Calculations on NbTa2C3 [I4/mmm] with PET-OMat-S (machine-learned potential) yield a volume of 11.3 Å³ per atom. Calculations on fcc Au with EAM (force field) yield a volume of 17.9 Å³ per atom. Measurements on it find a volume of 16.96 Å³/atom (diffraction). Calculations on D022-TiGa3 [I4/mmm] with PBE yield a volume of 15.9 Å³ per atom. Experimentally, it has a volume of 15.75 Å³/atom (diffraction). With r²SCAN, we obtain for GaBAs2 [P-4m2] (under biaxial strain of -2.4% in the (001) plane) a volume of 17.4 Å³ per atom. With rev-vdW-DF2, we obtain for hexagonal graphite (C) (under biaxial strain of +1.2% in the (0001) plane) a volume of 8.9 Å³ per atom. Experimentally, unstrained C (P63/mmc) has a volume of 8.82 Å³/atom (diffraction). With LDA, we obtain for half-Heusler HfNiSn a volume of 17.8 Å³ per atom. As measured, it has a volume of 18.76 Å³/atom (diffraction). Calculations on Zr4C3N [Pm-3m] with PET-OMAD-S (machine-learned potential) yield a volume of 12.5 Å³ per atom. With PBEsol, we obtain for LuYO3 [P3m1] a volume of 12.9 Å³ per atom. Calculations on ordered Ta0.5Nb0.5Al3 [Cmmm] with r²SCAN yield a volume of 15.7 Å³ per atom. Calculations on zincblende ZnS [F-43m] (under uniaxial strain of -1.5% in the [001] direction) with Stillinger-Weber (force field) yield a volume of 19.7 Å³ per atom. Measurements on unstrained ZnS (F-43m) find a volume of 19.78 Å³/atom (diffraction). Calculations on ordered AlSb0.5P0.5 [R-3m] with PBEsol yield a volume of 19.3 Å³ per atom. With optB88-vdW, we obtain for rock-salt SrS [Fm-3m] (+2.4% uniaxial strain along [111]) a volume of 28.0 Å³ per atom. Experiment gives unstrained SrS (Fm-3m) a volume of 27.14 Å³/atom (diffraction). With LDA, we obtain for antifluorite Na2Se a volume of 24.5 Å³ per atom. As measured, it has a volume of 26.31 Å³/atom (diffraction). With rigid-ion Morse (force field), we obtain for TiSiO4 [Cmmm] a volume of 9.4 Å³ per atom. With LDA, we obtain for Pb2CdS3 [P-3m1] a volume of 22.8 Å³ per atom. Calculations on 2H-SiC (under biaxial strain of -1.5% in the (10-10) plane) with EDIP (force field) yield a volume of 10.2 Å³ per atom. Experimentally, unstrained SiC (P63mc) has a volume of 10.34 Å³/atom (diffraction). Calculations on hexagonal HfB2 (at a pressure of 10 GPa) with PBEsol yield a volume of 9.4 Å³ per atom. Experimentally, HfB2 (P6/mmm) at ambient pressure has a volume of 9.90 Å³/atom (diffraction). With PET-OMat-S (machine-learned potential), we obtain for ZrMoC2 [P-6m2] a volume of 11.4 Å³ per atom. Calculations on AlB2-type NbB2 (under uniaxial strain of -2% in the [11-20] direction) with PET-MAD-S 1.6 (machine-learned potential) yield a volume of 9.2 Å³ per atom. Calculations on layered LiCoO2 [R-3m] with PBE yield a volume of 8.3 Å³ per atom. Experimentally, it has a volume of 8.06 Å³/atom (diffraction). With PBE+D3(BJ), we obtain for ordered InSb0.75As0.25 [P-43m] a volume of 33.7 Å³ per atom. With PBEsol, we obtain for CuNiAl2 [Fm-3m] a volume of 12.2 Å³ per atom. Calculations on sphalerite-type CdSe (at a pressure of 3 GPa) with PBEsol yield a volume of 26.8 Å³ per atom. In the lab, CdSe (P63mc) at ambient pressure shows a volume of 28.05 Å³/atom (diffraction). With PET-OMat-S (machine-learned potential), we obtain for BeCdSSe [P3m1] a volume of 21.5 Å³ per atom.